First-principles data

GGA-PBEsol predicts that the (010) face of orthorhombic Sc3CoAg2 [Cmmm] (slab thickness = 13.7 Å) has a calculated band gap of 0.00 eV.
GGA-PBEsol predicts that tetragonal ZrRu2Si2 [I4/mmm] has a calculated band gap of 0.00 eV.
GGA-PBEsol gives orthorhombic Cd4SSeTe2 [Pmmm] a calculated band gap of 0.00 eV.
r²SCAN gives the (110) face of cubic RuCuAl2 [Fm-3m] (slab thickness = 6.3 Å) a calculated band gap of 0.00 eV.
mBEEF gives the (100) face of tetragonal HfTaAu [P4/nmm] (slab thickness = 8.6 Å) a calculated band gap of 0.00 eV.
DFT-LDA gives GaP [P42/mnm] a calculated band gap of 1.01 eV. As measured, GaP (phase not stated) has a band gap of 2.2 eV (probably indirect, optical absorption).
HSE predicts that the (110) face of tetragonal Hf4IrAu [P4/mmm] (slab thickness = 6.8 Å) has a calculated band gap of 0.00 eV.
r2SCAN+SOC gives the (100) surface of La2Pd2Sn [P4/mbm] (11.7 Å film) a calculated band gap of 0.00 eV.
HSE gives the (110) face of tetragonal Ge2C [I41/amd] (slab thickness = 14.7 Å) a calculated band gap of 0.00 eV.
HSEsol gives In8P3Sb5 [Cm] a calculated band gap of 0.00 eV.
HSE gives the (0001) face of hexagonal CeBr3 [P63/m] (slab thickness = 12.9 Å) (remark: doubtful: the cells may be in different spin or electronic states, so their differences needn't come from the stated change) a calculated band gap of 4.18 eV. Measurements on CeBr3 (P63/m) find an optical gap of 3.6 eV (film, lowest absorption peak).
r²SCAN gives the (100) face of orthorhombic Ag7Cu [Cmmm] (slab thickness = 15.5 Å) a calculated band gap of 0.00 eV.
N12-SX gives tetragonal Pb4SnSSe4 [I4/m] a calculated band gap of 0.67 eV.
HSE12s gives a sheet of SbSeCl [P21/m] (2 layers) a calculated band gap of 1.60 eV.
r²SCAN gives the (100) surface of Mg4In5Ga [P-1] (10.2 Å film) a calculated band gap of 0.00 eV.
HSE gives a (100) film of KGeF3 (about 14 Å thick (on the ordered crystal's own axes)) a calculated band gap of 4.48 eV.
r2SCAN+D3(BJ) gives tetragonal MgLa2Y [P4mm] a calculated band gap of 0.00 eV.
HISS gives the (11-20) face of rhombohedral CaZnAsH [R-3m] (slab thickness = 10.2 Å) a calculated band gap of 2.11 eV.
GGA-PBEsol gives tetragonal RhBi4 [P4/nbm] a calculated band gap of 0.00 eV. In experiments on RhBi4 (hexagonal), the band gap is 0 eV (a metal, no gap).
HISS predicts that a sheet of CBiO3 [R-3m] (2 layers) has a calculated band gap of 3.40 eV.
HISS gives tetragonal La4Y4BiSb3 [I4mm] a calculated band gap of 0.00 eV.
r²SCAN predicts that the (100) surface of YNbAsO [P4/nmm] (9.8 Å film) has a calculated band gap of 0.00 eV.
r²SCAN gives tetragonal VMo4Ir5 [P4/mmm] a calculated band gap of 0.00 eV.
TM predicts that a sheet of triclinic PtTeSe4 [P-1] (number of layers: 2) has a calculated band gap of 0.45 eV.
GGA-PBEsol gives tetragonal CsKNa2Mg4Bi4 [I4mm] a calculated band gap of 0.20 eV.
HSE12 predicts that triclinic Sn2Ge2SeTe3 [P-1] has a calculated band gap of 0.53 eV.
r2SCAN-L predicts that Hf6PdSb [Pm-3] has a calculated band gap of 0.00 eV.
HSE gives the (010) face of orthorhombic Hf6In5Sb [Cmmm] (slab thickness = 19.8 Å) a calculated band gap of 0.00 eV.
r2SCAN+SOC gives the (010) face of orthorhombic ordered Cs0.5K0.5C [Pnma] (slab thickness = 11.7 Å) a calculated band gap of 2.98 eV.
LAK gives triclinic Cd2As2O7 [P-1] a calculated band gap of 2.62 eV.
HISS predicts that the (110) surface of Sc3Ru2Au [P4/mmm] (9.2 Å film) has a calculated band gap of 0.00 eV.
HSE predicts that the (11-20) face of hexagonal Li2Ba2SbBi [P-6m2] (slab thickness = 12.3 Å) has a calculated band gap of 0.97 eV.